{"formula": "Mg2CdHg2Te5", "sg": "I-4m2", "case": "-3% biaxial strain in the (110) plane", "xc": "LDA", "strain normal to the (110) plane [%]": 4.002}
{"formula": "monoclinic Hf2S3O", "sg": "P2_1, monoclinic", "case": "biaxially strained by -1.6% in the (100) plane", "xc": "PBE", "volume [Å³/atom]": 18.9}
{"formula": "monoclinic Pb2HfRuO6", "sg": "C2/m, monoclinic", "xc": "SevenNet-0 (machine-learned potential)", "lowest optical phonon at the zone centre (negative if imaginary) [cm⁻¹]": 22.71}
{"formula": "monoclinic Hf2ZrSe3Te3", "sg": "Cm, monoclinic", "case": "[010] axis strained by +2%, remaining dimensions unchanged", "xc": "vdW-DF2", "density of states within about 0.2 eV of the Fermi level [states/eV per atom]": 0.143}
{"formula": "orthorhombic Fe4Co3Pt", "sg": "Cmmm, orthorhombic", "case": "+2% [010] uniaxial strain", "xc": "PBEsol", "lattice constant a [Å]": 6.220, "lattice constant b [Å]": 7.850, "lattice constant c [Å]": 3.843, "density [g/cm³]": 10.54, "mean distance to the nearest neighbour [Å]": 2.441, "shortest distance from Fe to its first shell of neighbours [Å]": 2.383}
{"formula": "monoclinic BaSnN2C2S2Cl2", "sg": "Pm, monoclinic", "xc": "PBEsol", "remark": "doubtful", "hole mass (harmonic mean over directions) [m_e]": 0.958}
{"formula": "zinc-blende CdS", "sg": "F-43m", "xc": "r2SCAN", "energy of formation [eV/atom]": -0.79, "experimental value": "formation enthalpy = -147.6 kJ/mol (powder, 298 K, oxide melt drop solution calorimetry)"}
{"formula": "tetragonal Ni2AuSn", "sg": "P4/mmm, tetragonal", "case": "biaxially strained by +1.2% in the (001) plane", "xc": "LDA", "volume [Å³/atom]": 14.0}